Calculated properties

LDA gives Co replacing Cu (Co_Cu) in ordered CuGa0.5Al1.5 [P-4m2] (1/8 substitution) a mean density of states in a window of roughly ±0.4 eV centred on EF of 0.341 states/eV per atom.
r2SCAN+D3(BJ) gives black P a volume of 19.4 Å³/atom. Experiment gives it a volume of 19.03 Å³/atom (293 K, diffraction).
LDA predicts that a (100)-oriented surface of Mn5Co [Cmmm] (7.0 Å thick film) (remark: doubtful) has a work function of 4.52 eV.
PBEsol predicts that a (0001)-oriented surface of alpha-Hf (15.0 Å thick film) has a work function of 4.42 eV. As measured, Hf (P63/mmc) has a work function of 3.53 eV (Richardson plot, bulk metal, thermionic emission).
r2SCAN+SOC predicts that Ca6InO8 [Fm-3m] has a mean density of states in a window of roughly ±0.4 eV centred on EF of 0.649 states/eV per atom.
PBEsol predicts that Sn replacing Pb (Sn_Pb) in Y2Au2Pb [P42/mnm] (1/8 substitution) has a mean density of states in a window of roughly ±0.4 eV centred on EF of 0.487 states/eV per atom.
r2SCAN predicts that As replacing P (As_P) (site 2 of 2) in ordered Ga0.6Al0.4P0.6Sb0.4 [Cm] (1/9 substitution) has a lattice parameter along the a axis of 7.011 Å, a unit cell dimension b of 20.38 Å, a c-axis lattice parameter of 4.061 Å, a mean distance between the dopant and its 4 nearest neighbours of 2.475 Å and a relative variation of the volume per atom of 0.736 %.
PBEsol predicts that K6O2Se [P-31m] has a min. optical phonon freq. at Γ (imag. as negative) of 28.99 cm^-1.
rev-vdW-DF2 gives Lu replacing Sc (Lu_Sc) in Mg2Sc3Pd3 [P63/mcm] (1/12 substitution) (remark: doubtful: it includes the strain energy of another functional's geometry) a substitutional energy of -0.08 eV.
PBEsol predicts that the (110) surface of Rb2IrO2F4 [C2/m] (20.7 Å film) has a surface energy σ of 0.19 J m-2.
r2SCAN predicts that a neutral vacant O site (Va_O) (site 2 of 4) in Mg2GeSi2O8 [C2/m] (calculated in a cell of 26 atoms) has a calculated largest energy gap near the Fermi level of 4.024 eV and a calculated gap between the highest occupied and lowest unoccupied levels of 4.024 eV.
N12 gives a neutral vacant Y site (Va_Y) (next to 3 Mg, 12 Rh and 1 Y) in MgY3Rh8 [Cm] (calculated in a cell of 36 atoms) a mean density of states in a window of roughly ±0.4 eV centred on EF of 0.881 states/eV per atom.
PBEsol predicts that a neutral native Ge interstitial (Ge_i) in ordered Sn0.125Ge0.25Si0.625 [P3m1] (calculated in a cell of 48 atoms) has a mean density of states in a window of roughly ±0.4 eV centred on EF of 0.232 states/eV per atom.
r2SCAN+SOC gives Ca replacing Sr (Ca_Sr) (site 2 of 2) in Sr2ZnAl3 [Cm] (1/8 substitution) (remark: doubtful: it includes the strain energy of another functional's geometry) a substitutional energy of -0.07 eV.
PBEsol predicts that a (100)-oriented surface of RaBiO2I [Cmcm] (6.2 Å thick film) has a surface energy σ of 0.64 J m-2.
HSE06 predicts that a (001)-oriented surface of GaP [P42/mnm] (7.7 Å thick film) has a surface energy σ of 0.75 J m-2. Experiment gives GaP (F-43m) a surface energy of 2 J/m² (single crystal, (111) face, indentation bend fracture).
r2SCAN+D3(BJ)+SOC predicts that the (001) surface of Mg5Pt2 [C2/c] (3.7 Å film) has a work function of 2.93 eV.
r2SCAN predicts that a (110)-oriented surface of RbCrCl3 [C2/c] (12.0 Å thick film) (remark: not the ground state) has a surface energy σ of 0.12 J m-2.
WC gives a (110)-oriented surface of CsCl-type LaAg [Pm-3m] (13.3 Å thick film) a calculated band gap of 0.00 eV. Experiment gives bulk LaAg (Pm-3m) a band gap of 0 eV (a metal, no gap).
r2SCAN+D3(BJ) gives a neutral vacant Zn site (Va_Zn) (12-fold site) in MgCu3Zn9 [P-1] (calculated in a cell of 26 atoms) a mean density of states in a window of roughly ±0.4 eV centred on EF of 0.219 states/eV per atom.
HISS predicts that the neutral C interstitial (C_i) in NbIr2Rh [P4/mmm] (calculated in a cell of 32 atoms) has a mean density of states in a window of roughly ±0.4 eV centred on EF of 0.310 states/eV per atom.
MACE-MPA-0 (machine-learned potential) predicts that Ga4BAs3Sb2 [R3m] has a volume of 23.7 Å³/atom.
HSE06 predicts that a (101)-oriented surface of Ti3Nb2Ru5 [P4/mmm] (9.0 Å thick film) has a mean density of states in a window of roughly ±0.2 eV centred on EF of 0.455 states/eV per atom.
PBEsol gives a (11-20)-oriented surface of V2CGe [R3m] (8.8 Å thick film) a mean density of states in a window of roughly ±0.2 eV centred on EF of 0.792 states/eV per atom.